Simulation summary

formula & symmetry & system & method & remark & result & lab value \\
\hline
trigonal WNbS$_{3}$Se & #156 & - & rVV10 & - & lowest zone-center optical phonon frequency (negative if imaginary) 14.22 cm-1 & - \\
GeSiO4 & Fdd2 & +1.5% uniaxial strain along [001] & SevenNet-l3i5+D3(BJ) (machine-learned potential) & - & volume 15.2 Å³/atom & - \\
monoclinic ZrCu$_{2}$S$_{3}$ & #11 & - & r2SCAN+D3(BJ) & - & volume 18.9 Å³/atom & - \\
stannite copper cadmium germanium selenide & #121 & - & DFT-HSE06 & - & volume 23.4 Å³/atom & - \\
RhCo2Ru2Al5 & P4/mmm & - & DFT-r2SCAN & - & crystal density 7.405 g/cm3; mean nearest-neighbour (NN) spacing 2.513 Å; a 2.925 Å; c-axis length 14.62 Å; average distance from the Ru site to its 8 nearest neighbors 2.553 Å & - \\
orthorhombic Ni$_{4}$Pd$_{5}$ & #71 & ferromagnetic order & DFT-r2SCAN & - & total magnetic moment per atom 0.58 Bohr magnetons per atom & - \\
monoclinic Co$_{3}$Pd$_{2}$Mn & #12 & - & HISS & - & volume 14.2 Å³/atom & - \\
tetragonal bismuth dioxide & #141 & - & DFT (LDA) & - & volume 17.8 Å³/atom & BiO2 (P21/m): volume = 23.80 Å³/atom (298 K, diffraction) \\
orthorhombic V$_{2}$NbSb & #40 & - & r2SCAN+D3(BJ) & - & N(E) within ~0.2 eV of E$_{F}$ 0.528 states/eV per atom & - \\
trigonal NbHf$_{2}$S$_{5}$Te & #156 & - & rVV10 & - & lowest zone-center optical phonon frequency (negative if imaginary) 19.33 cm-1 & - \\
Mg4La2PtLi & Amm2 & - & DFT-PBEsol & without LO-TO splitting & highest optical phonon frequency at Γ 353 cm-1 & - \\
monoclinic lithium aluminum selenide & #8 & - & WC & doubtful: it includes the strain energy of another functional's geometry & total-energy difference E − E(ordered I$\bar{4}$2d) 133.9 meV/atom & - \\
trigonal Rh$_{2}$SrS$_{6}$ & #162 & - & WC & - & N(E) within ~0.2 eV of E$_{F}$ 0.433 states/eV per atom & - \\
CsIn4I5 & R-3m & - & WC & - & C$_{13}$ 18.43 GPa; C$_{33}$ 22.49 GPa; C$_{44}$ 16.15 GPa; Hill-averaged Poisson ratio 0.343; polycrystalline P-wave velocity 2.449 km s⁻¹; aggregate shear-wave velocity V$_{S}$ 1.197 km s⁻¹ & - \\
triclinic C$_{12}$H$_{10}$Br$_{2}$CdN$_{2}$O$_{4}$ & #2 & - & DFT-PBEsol & doubtful: it includes the strain energy of another functional's geometry & enthalpy of formation -0.41 eV/atom & - \\
RbIrS2 & P-3m1 & - & HISS & - & Debye characteristic temperature from elastic data 315.6 K & - \\
tetragonal PbCo$_{2}$Mn$_{4}$Si & #115 & - & PET-OMat-S (machine-learned potential) & doubtful: it relaxed to a cell whose proportions differ from the given one's by over 8% & lowest zone-center optical phonon frequency (negative if imaginary) 102.4 cm-1 & - \\
monoclinic gallium bismuthide & #10 & - & DFT (LDA) & - & calculated VBM–CBM gap 0.00 eV & - \\
hexagonal PtEu & #194 & - & DFT-HSE06 & - & enthalpy of formation -0.95 eV/atom & - \\
downeyite (selenium dioxide) & - & -3.6% axial strain along [100] at fixed cross-section & PET-OMat-S+D3(BJ) (machine-learned potential) & - & E(ε) − E(0) 1.926 meV/atom; uniaxial stress (tension positive) -1.219 GPa & - \\
hexagonal CoTi$_{3}$Hf$_{3}$SeS & #174 & biaxially strained by +0.8% in the (0001) plane & DFT-PBEsol & - & N(E) within ~0.2 eV of E$_{F}$ 0.602 states/eV per atom; E(ε) − E(0) 1.695 meV/atom; half-trace of the in-plane stress tensor (compression negative) 1.831 GPa & - \\
trigonal CdPbTe$_{2}$ & #156 & - & DFT-PBEsol & - & lowest zone-center optical phonon frequency (negative if imaginary) 11.25 cm-1 & - \\
monoclinic ordered Mg$_{0.75}$Hg$_{0.25}$S$_{0.25}$Se$_{0.75}$ & #6 & - & M06-HF & - & calculated lowest direct bandgap 6.867 eV; median energy of optical excitations 11.82 eV & - \\
tetragonal ordered Ba$_{0.375}$Sr$_{0.625}$TiO$_{3}$ & #123 & biaxially strained by -1.5% in the (110) plane & DFT-r2SCAN & - & calculated lowest direct bandgap 2.212 eV & - \\